According to r²SCAN, ZrRhSb (space group No. 216) has a high-frequency dielectric constant of 15.11, a min. optical phonon freq. (Γ point) of 184 cm⁻¹, an ω_max(Γ) with LO–TO splitting of 246 cm⁻¹ and an average frequency of the IR-active modes of 204 cm⁻¹.
At the r²SCAN level, LiBF4 (space group No. 82) shows a high-frequency dielectric constant of 1.55, a min. optical phonon freq. (Γ point) of 58 cm⁻¹ and an ω_max(Γ) with LO–TO splitting of 1150 cm⁻¹.
According to r²SCAN, ZrCl4 (space group No. 12) has a high-frequency dielectric constant of 3.48.
At the r²SCAN level, Ag3Ir(CN)6 (space group Cm) shows a high-frequency dielectric constant of 2.90, a min. optical phonon freq. (Γ point) of -5 cm⁻¹ and an ω_max(Γ) with LO–TO splitting of 2306 cm⁻¹.
When LiCl (Fm-3m) is measured, the electronic permittivity is 2.79 (square of refractive index). At the r²SCAN level, wurtzite LiCl shows a high-frequency dielectric constant of 2.39, a min. optical phonon freq. (Γ point) of 75 cm⁻¹, an ω_max(Γ) with LO–TO splitting of 445 cm⁻¹ and an average frequency of the IR-active modes of 323 cm⁻¹.
At the GGA-PBEsol level, Bi2ZnPdO6 (space group No. 14) shows a high-frequency dielectric constant of 10.55, a min. optical phonon freq. (Γ point) of 60 cm⁻¹, an ω_max(Γ) with LO–TO splitting of 585 cm⁻¹ and an average frequency of the IR-active modes of 142 cm⁻¹.
At the r²SCAN level, Rb2ZrAs2 (space group No. 122) shows a high-frequency dielectric constant of 7.83.
According to r²SCAN, Mg(SCN)2 (space group C2/m) has a high-frequency dielectric constant of 3.06, a min. optical phonon freq. (Γ point) of 116 cm⁻¹ and an ω_max(Γ) with LO–TO splitting of 2234 cm⁻¹.
According to r²SCAN, Pb2SnClF5 (space group No. 8) has a high-frequency dielectric constant of 3.91.
At the r²SCAN level, ordered Ca2NI0.5Br0.5 (space group No. 166) shows a high-frequency dielectric constant of 4.85, a min. optical phonon freq. (Γ point) of 58 cm⁻¹, an ω_max(Γ) with LO–TO splitting of 485 cm⁻¹, a wavenumber of the lowest infrared-active vibration of 92 cm⁻¹ and a birefringence Δn at zero frequency of 0.65.
According to r²SCAN, MgBe4S5 (space group No. 82) has a high-frequency dielectric constant of 4.71, a min. optical phonon freq. (Γ point) of 187 cm⁻¹, an ω_max(Γ) with LO–TO splitting of 634 cm⁻¹ and an average frequency of the IR-active modes of 428 cm⁻¹.
In the lab, BN (F-43m) shows an electronic permittivity of 4.46. At the r²SCAN level, rock-salt BN shows a high-frequency dielectric constant of 8.05, a min. optical phonon freq. (Γ point) of -736 cm⁻¹ and an ω_max(Γ) with LO–TO splitting of 940 cm⁻¹.
According to r²SCAN, ordered PtAs1.5P0.5 (space group No. 148) has a high-frequency dielectric constant of 21.67, a min. optical phonon freq. (Γ point) of 106 cm⁻¹ and an ω_max(Γ) with LO–TO splitting of 425 cm⁻¹.
According to r²SCAN, HoGa3(BO3)4 (space group R32) has a high-frequency dielectric constant of 3.32, a min. optical phonon freq. (Γ point) of 36 cm⁻¹, an ω_max(Γ) with LO–TO splitting of 1443 cm⁻¹ and an average frequency of the IR-active modes of 55 cm⁻¹.
At the r²SCAN level, monoclinic NiP2 (space group No. 15) shows a high-frequency dielectric constant of 21.81, a min. optical phonon freq. (Γ point) of 120 cm⁻¹ and an ω_max(Γ) with LO–TO splitting of 470 cm⁻¹.
As measured, SrF2 (Fm-3m) has an electronic permittivity of 2.07 (on a single crystal). According to r²SCAN, cotunnite SrF2 has a high-frequency dielectric constant of 2.31, a min. optical phonon freq. (Γ point) of 60 cm⁻¹, an ω_max(Γ) with LO–TO splitting of 426 cm⁻¹ and an average frequency of the IR-active modes of 158 cm⁻¹.
According to r²SCAN, zircon ScVO4 has a high-frequency dielectric constant of 4.67.
At the r²SCAN level, NaSnP (space group P63mc) shows a high-frequency dielectric constant of 8.97, a min. optical phonon freq. (Γ point) of 37 cm⁻¹ and an ω_max(Γ) with LO–TO splitting of 323 cm⁻¹.
In the lab, HgTe (zincblende, F-43m) shows an electronic permittivity of 15.2 (77 K). According to r²SCAN, cinnabar HgTe (space group No. 152) has a high-frequency dielectric constant of 12.22, a min. optical phonon freq. (Γ point) of 21 cm⁻¹, an ω_max(Γ) with LO–TO splitting of 181 cm⁻¹ and an average frequency of the IR-active modes of 33 cm⁻¹.
At the r²SCAN level, NaLiWO4 (space group No. 74) shows a high-frequency dielectric constant of 2.92, a minimum optical vibrational frequency of 84 cm⁻¹, an ω_max(Γ) with LO–TO splitting of 942 cm⁻¹ and a ν(Li) for oscillation in unison with its own images of 258 cm⁻¹.
Measurements on TeO2 (alpha, tetragonal paratellurite, P41212) find an electronic permittivity of 5.38 (single crystal, along c, 300 K, FT-IR reflectance). At the r²SCAN level, gamma-TeO2 shows a high-frequency dielectric constant of 4.56, a min. optical phonon freq. (Γ point) of 54 cm⁻¹ and an ω_max(Γ) with LO–TO splitting of 818 cm⁻¹.
According to GGA-PBEsol, YBiCu2S4 (space group No. 156) has a high-frequency dielectric constant of 13.80, a min. optical phonon freq. (Γ point) of 29 cm⁻¹, an ω_max(Γ) with LO–TO splitting of 350 cm⁻¹ and a ν(Cu) for oscillation in unison with its own images of 121 cm⁻¹.
At the r²SCAN level, Sm3BiO7 (space group Amm2) shows a high-frequency dielectric constant of 4.55, a min. optical phonon freq. (Γ point) of 44 cm⁻¹, an ω_max(Γ) with LO–TO splitting of 730 cm⁻¹ and an average frequency of the IR-active modes of 73 cm⁻¹.
According to r²SCAN, K4HfTe3Cl2 (space group No. 63) has a high-frequency dielectric constant of 5.73.
According to r²SCAN, InSnBr3 (space group No. 161) has a high-frequency dielectric constant of 5.24.
According to r²SCAN, CsNa2LuF6 (space group P21) has a high-frequency dielectric constant of 2.03, a min. optical phonon freq. (Γ point) of 42 cm⁻¹ and an ω_max(Γ) with LO–TO splitting of 489 cm⁻¹.
At the r²SCAN level, RbTiF5 (space group No. 51) shows a high-frequency dielectric constant of 2.32, a min. optical phonon freq. (Γ point) of 25 cm⁻¹, an ω_max(Γ) with LO–TO splitting of 756 cm⁻¹, a wavenumber of the lowest infrared-active vibration of 75 cm⁻¹ and a birefringence Δn at zero frequency of 4.20.
According to r²SCAN, InPaO4 (space group No. 166) has a high-frequency dielectric constant of 5.44, a min. optical phonon freq. (Γ point) of 98 cm⁻¹, an ω_max(Γ) with LO–TO splitting of 603 cm⁻¹ and an average frequency of the IR-active modes of 228 cm⁻¹.
According to r²SCAN, FePTe (space group No. 14) has a high-frequency dielectric constant of 20.40, a minimum optical vibrational frequency of 114 cm⁻¹, an ω_max(Γ) with LO–TO splitting of 464 cm⁻¹, a mean Born dynamical charge on Fe of -5.58 e and a refractive index for light polarised along the slowest principal axis of 4.62.
According to r²SCAN, PbBi2S4 (space group No. 166) has a high-frequency dielectric constant of 11.26, a minimum optical vibrational frequency of 28 cm⁻¹ and an ω_max(Γ) with LO–TO splitting of 256 cm⁻¹.
At the r²SCAN level, CrTh2TiN6 (space group No. 146) shows a high-frequency dielectric constant of 15.89, a min. optical phonon freq. (Γ point) of 113 cm⁻¹ and an ω_max(Γ) with LO–TO splitting of 855 cm⁻¹.
Experiment gives ZnGa2O4 (Fd-3m) an electronic permittivity of 3.78 (single crystal, infrared ellipsometry). At the r²SCAN level, spinel ZnGa2O4 (space group No. 227) shows a high-frequency dielectric constant of 3.85, a min. optical phonon freq. (Γ point) of 133 cm⁻¹ and an ω_max(Γ) with LO–TO splitting of 709 cm⁻¹.